r²SCAN gives LaCo$_{4}$Ni$_{3}$O$_{12}$ (Im$\bar{3}$, #204) a highest spin moment of any atom of 1.650 μ_B.
GGA-PBEsol gives SrCaTiMnO$_{6}$ (Pmmm, #47) (under biaxial strain of -0.75% in the (001) plane) a highest spin moment of any atom of 2.285 μ_B, a strain energy E$_{s}$ of 1.563 meV atom⁻¹ and a mean biaxial stress (tension positive) of -2.945 GPa.
GGA-PBEsol predicts that ordered MnS$_{0.5}$Se$_{0.5}$ (P$\bar{6}$m2, #187) (+2% axial strain along [1$\bar{1}$00] at fixed cross-section) has a highest spin moment of any atom of 3.715 μ_B, a strain energy E$_{s}$ of 1.238 meV atom⁻¹ and a uniaxial tensile stress (negative in compression) of 1.519 GPa.
GGA-PBEsol gives FePdAgIn (F$\bar{4}$3m, #216) a highest spin moment of any atom of 3.017 μ_B.
PBE+U gives KCr$_{7}$O$_{12}$ (R$\bar{3}$, #148) a highest spin moment of any atom of 3.040 μ_B.
r²SCAN gives VFeP$_{2}$S$_{6}$ (C2, #5) (pressurized to 1 GPa) a highest spin moment of any atom of 3.263 μ_B.
GGA-PBEsol gives a sheet of VSeTe (remark: doubtful: the smearing may have much effect on the result) a highest spin moment of any atom of 0.761 μ_B.
PBE+U predicts that Li$_{4}$Co$_{3}$Sn$_{5}$O$_{16}$ (Cm, #8) has a highest spin moment of any atom of 3.070 μ_B.
In the lab, Li2MnO3 (C2/m) shows an ordered moment of 2.29 μB (for Mn, roughly, at 10 K, by neutron diffraction, on a single crystal). GGA-PBEsol gives layered Li2MnO3 (C2/m) (+3% biaxial strain in the (001) plane) a highest spin moment of any atom of 2.590 μ_B.
rev-vdW-DF2 gives NiBrI (R3m, #160) a highest spin moment of any atom of 1.232 μ_B.
GGA-PBE predicts that CaMnS$_{3}$ (P6$_{3}$mc, #186) has a highest spin moment of any atom of 2.771 μ_B.
PBE+U gives Sr$_{3}$V$_{4}$O$_{9}$ (C2, #5) a highest spin moment of any atom of 1.890 μ_B.
r²SCAN gives V$_{2}$Mn$_{9}$FeO$_{16}$ (C2/m, #12) a highest spin moment of any atom of 4.490 μ_B.
PBE+U predicts that K$_{3}$Cr$_{2}$O$_{2}$F$_{7}$ (C2/c, #15) has a highest spin moment of any atom of 2.150 μ_B.
GGA-PBEsol predicts that a 2D form of CrPCl (uniaxial ΔL/L$_{0}$ = +1% along the in-plane direction orthogonal to a shortest lattice vector) has a highest spin moment of any atom of 2.143 μ_B, a strain energy E$_{s}$ of 0.566 meV atom⁻¹ and a uniaxial membrane stress (negative in compression) of 0.511 N/m.
Experimentally, unstrained MnS (α, Fm-3m) has an ordered moment of 5 μB (for Mn, low temperature, neutron diffraction). r²SCAN gives rock-salt MnS (Fm$\bar{3}$m, #225) (with the lattice vectors of CdS) a highest spin moment of any atom of 4.567 μ_B.
Experimentally, NiCl2 (CdCl2 type, R-3m) at ambient pressure has an ordered moment of 2.11 μB (for Ni). SCAN predicts that CdCl2-type NiCl2 (R-3m) (at 3 GPa) has a highest spin moment of any atom of 1.607 μ_B.
r²SCAN gives K2NaFe2F7 (Ccce) a highest spin moment of any atom of 3.670 μ_B.
PBE+U gives Cs$_{2}$Ti$_{4}$Cr$_{2}$O$_{13}$ (C2/m, #12) a highest spin moment of any atom of 2.200 μ_B.
r2SCAN+D3(BJ)-ATM predicts that NaNdS$_{2}$ (R$\bar{3}$m, #166) (under biaxial strain of +1% in the (0001) plane) has a highest spin moment of any atom of 3.003 μ_B, a strain energy E$_{s}$ of 1.628 meV atom⁻¹ and a mean biaxial stress (tension positive) of 1.085 GPa.
GGA-PBE gives BaCoSnS4 (I-4) a highest spin moment of any atom of 2.232 μ_B.
PBE+U gives Ba$_{2}$SrCr$_{3}$O$_{9}$ (P1, #1) a highest spin moment of any atom of 2.140 μ_B.
optB88-vdW gives NaFeSn2O6 (C2/c) (+0.8% biaxial strain in the (001) plane) (remark: not the ground state) a highest spin moment of any atom of 4.023 μ_B.
HSEsol gives Bi$_{2}$AlFeO$_{6}$ (R3, #146) (+3% uniaxial deformation along [0001]) (remark: not the ground state) a highest spin moment of any atom of 4.182 μ_B.